| compound | space group | case | experimental value | functional | average volume per atom [A^3/atom] |
|---|---|---|---|---|---|
| Li2AgPSe4 | I-42m, #121 | - | - | r²SCAN | 23.2 |
| yttrium indium bismuth oxide Y3In3Bi2O14 | C2, #5 | - | - | PBEsol | 13.3 |
| magnesium selenide MgSe | P4_2/mnm, #136 | - | - | PET-MAD-S 1.6 (machine-learned potential) | 27.5 |
| lanthanum cobalt antimonide La3CoSb | Pm-3m, #221 | - | - | HISS | 29.2 |
| potassium gold antimonide K5AuSb2 | R-3m, #166 | - | - | PBEsol | 35.9 |
| IrPt2Cu | Pmmm | - | - | r²SCAN | 14.2 |
| columbite TiO2 | - | -1.2% uniaxial strain along [010] | unstrained TiO2 (P42/mnm): volume 10.41 Å³/atom (diffraction) | GFN1-xTB (tight binding) | 9.1 |
| LiCu2BiS4 | I-42m | +1.5% biaxial strain in the (001) plane | - | PET-MAD-S 1.6 (machine-learned potential) | 21.2 |
| rubidium tantalum nitride RbTaN2 | R-3m, #166 | - | - | r²SCAN | 14.6 |
| TlPN2 | Fd-3m, #227 | - | - | HSE06 | 13.1 |
| ordered W0.5Mo0.5O2 | Cmmm, #65 | -2.25% uniaxial strain along [001] | - | r²SCAN | 10.8 |
| Au2SnSb | R-3m | -0.75% biaxial strain in the (11-20) plane | - | HSE06 | 23.0 |
| francium cesium iodide FrCs3I4 | Cmmm, #65 | - | - | PBEsol | 56.5 |
| Ni2AuSn2 intermetallic | P3m1, #156 | at 3 GPa | - | MACE-MPA-0 (machine-learned potential) | 17.0 |
| In2Al2P3As | R3m | +2% uniaxial strain along [0001] | - | PBEsol | 23.7 |
| SnGeSi | P-3m1, #164 | - | - | r²SCAN | 25.6 |